Computed values

DFT-PBE run on cubic K2AgNiF6 [No. 225] finished: formation energy = -2.1 eV/atom
MACE-MPA-0+D3(BJ) (machine-learned potential) run on Mg7SiN6 [Ibam], +0.8% biaxial strain in the (001) plane finished: energy relative to the unstrained cell = 1.056 meV/atom, mean in-plane stress, positive in tension = 1.891 GPa
DFT-PBE run on cubic PbHfO3 [Pm-3m] finished: Poisson's ratio (Hill average) = 0.279, longitudinal speed of sound in a polycrystal = 5.309 km/s, transverse speed of sound in a polycrystal = 2.941 km/s, elastic Debye temperature = 400.0 K
PET-OMat-S (machine-learned potential) run on cubic MnFeCoIn [No. 216] finished: formation energy = 0.2 eV/atom
DFT-r2SCAN run on fluorite-type CoSi2, at a pressure of 6 GPa (remark: without LO-TO splitting) finished: highest zone-center phonon frequency = 368 cm-1
DFT-PBEsol run on monoclinic GaAlN2 [No. 8], uniaxial strain ∥ [010]: -0.5% finished: mean electron effective mass = 0.25 m_e
DFT-PBE run on cubic W3Ag [No. 221] finished: density of states within about 0.2 eV of the Fermi level = 0.556 states/eV per atom, mean Fermi velocity = 6.191 10⁵ m/s, Drude plasma energy (mean over directions) = 6.234 eV, resistivity times mean free path, ρλ (mean over directions) = 8.463 10⁻¹⁶ Ω m²
PBE+D3(BJ) run on Hf2Br3Cl3 [Cm], -1% biaxial strain in the (001) plane finished: lattice constant a = 5.976 Å, lattice constant b = 10.81 Å, lattice constant c = 6.398 Å, density = 5.649 g/cm³, mean distance to the nearest neighbour = 2.534 Å, shortest distance from Cl to its first shell of neighbours = 2.460 Å
SevenNet-0+D3(BJ) (machine-learned potential) run on monoclinic ScIn2AlO6 [No. 8], (010) biaxial strain, ε = +1% finished: volume = 12 Å³/atom
DFT (LDA) run on cubic Cu2NiAg [No. 216] finished: formation energy = 0.2 eV/atom
GLLB-SC run on monoclinic Ga4B3P7 [No. 8], +3% axial strain along [001] at fixed cross-section finished: mean electron effective mass = 0.33 m_e
rev-vdW-DF2 run on CuGaO2 [Cmc21], +1.6% uniaxial strain along [001] finished: volume = 12 Å³/atom; vs experimental value: unstrained CuGaO2 (R-3m): volume = 11.32 Å³/atom (diffraction)
PBE+D3 run on rock-salt CaO [No. 225], at a pressure of 9 GPa (remark: doubtful; without LO-TO splitting) finished: highest zone-center phonon frequency = 309 cm-1; vs experimental value: CaO (Fm-3m) at ambient pressure: highest zone-centre phonon = 295 cm⁻¹ (infrared dielectric response)
DFT-r2SCAN run on orthorhombic Pb2HfTiO6 [No. 25] finished: volume = 14 Å³/atom
PW91 run on hexagonal Ca3HfCAs2 [No. 187] (remark: doubtful) finished: density of states within about 0.2 eV of the Fermi level = 0.348 states/eV per atom
DFT-PBE run on trigonal Zr2S3Se [No. 156] finished: mean electron effective mass = 0.65 m_e
DFT-r2SCAN run on HfTiO4 [P-4m2] (remark: without LO-TO splitting) finished: highest zone-center phonon frequency = 702 cm-1
GFN1-xTB (tight binding) run on monoclinic W4S5Se3 [No. 8], uniaxial strain ∥ [001]: +1% finished: mean electron effective mass = 0.60 m_e
MACE-MPA-0 (machine-learned potential) run on GaB5P6 [Cm], -0.75% biaxial strain in the (001) plane finished: volume = 13 Å³/atom
revTPSS run on cubic perovskite PbSnO3 finished: volume = 14 Å³/atom; vs experimental value: PbSnO3 (Fd-3m): volume = 15.39 Å³/atom (diffraction)
DFT-PBEsol run on monoclinic AgCu7O4 [No. 12], (001) biaxial strain, ε = +4.5% finished: longest distance from O to its first shell of neighbours = 1.863 Å, strain normal to the (001) plane = -7.507 %
DFT-PBE run on trigonal Ba2HfZrTe6 [No. 164], at a pressure of 3 GPa finished: volume = 32 Å³/atom
PBE+D3(BJ) run on beta-SiC, uniaxial strain ∥ [001]: -1% finished: volume = 10 Å³/atom; vs experimental value: unstrained SiC (F-43m): volume = 10.35 Å³/atom (diffraction)
SevenNet-0 (machine-learned potential) run on Ag2Co7Sn2Bi [P3m1] (remark: without LO-TO splitting) finished: highest zone-center phonon frequency = 205 cm-1